r²SCAN+rVV10 gives GaInP₂S₈ (P222, #16) an E_form of -0.43 eV atom⁻¹.
r²SCAN+rVV10 predicts that ZnCdTe₂ (R3m, #160) has an E_form of -0.50 eV atom⁻¹.
r²SCAN+rVV10 gives InBi₂S₄ (Pbam, #55) an E_form of -0.44 eV atom⁻¹.
DFT-r2SCAN predicts that Rb₂Cu(H₂P₂O₇)₂·2H₂O (P1̄, #2) has an E_form of -1.80 eV atom⁻¹.
DFT-r2SCAN predicts that PaAs2 (P4/nmm) has an E_form of -1.06 eV atom⁻¹.
DFT-r2SCAN gives NaTbO2 (I41/amd) an E_form of -3.05 eV atom⁻¹.
DFT-r2SCAN predicts that Y4CrOS6 (Pmn21) has an E_form of -2.33 eV atom⁻¹.
DFT-r2SCAN gives Ge(SeO3)2 (Pa-3) an E_form of -1.12 eV atom⁻¹.
DFT-r2SCAN gives CeMo6S8 (R-3) an E_form of -1.10 eV atom⁻¹.
r²SCAN+rVV10 gives Ho₂Cs₃Br₉ (R3̄c, #167) an E_form of -2.17 eV atom⁻¹.
DFT-r2SCAN gives TiBaOF₄ (Pbcm, #57) an E_form of -3.91 eV atom⁻¹.
DFT-r2SCAN gives Ba₅B₃O₉CN (C222₁, #20) an E_form of -2.71 eV atom⁻¹.
DFT-r2SCAN predicts that BeZnS₂ (Cm, #8) has an E_form of -1.08 eV atom⁻¹.
DFT-r2SCAN gives filled skutterudite Ru₄CeAs₁₂ an E_form of -0.55 eV atom⁻¹.
DFT-r2SCAN predicts that sodalite-type Sr₄Al₆O₁₆S (I4̄3m, #217) has an E_form of -3.12 eV atom⁻¹.
DFT-r2SCAN predicts that InCuF₆ (R3̄, #148) has an E_form of -2.22 eV atom⁻¹.
r²SCAN+rVV10 predicts that BiAsSe (Pnma, #62) has an E_form of -0.19 eV atom⁻¹.
DFT-r2SCAN gives NbPrBa₂O₆ (R3̄, #148) an E_form of -3.27 eV atom⁻¹.
DFT-r2SCAN gives PdK₂S₂ (Immm, #71) an E_form of -1.08 eV atom⁻¹.
r²SCAN+U predicts that V₁₀BaO₁₅ (Cmce, #64) has an E_form of -2.56 eV atom⁻¹.
r²SCAN+rVV10 gives KCdCl3 (Pnma) an E_form of -1.82 eV atom⁻¹. In experiments on it, the formation enthalpy is -844.7 kJ/mol (298 K, quoted from Glushko's handbook).
DFT-r2SCAN gives CaF2 (Pnma) an E_form of -4.21 eV atom⁻¹. Experimentally, CaF2 (Fm-3m) has a formation enthalpy of -1219.6 kJ/mol.
DFT-r2SCAN gives Ga₄CdAs₄S (R3m, #160) an E_form of -0.52 eV atom⁻¹.
r²SCAN+U predicts that cubic MnSrO₃ has an E_form of -2.51 eV atom⁻¹.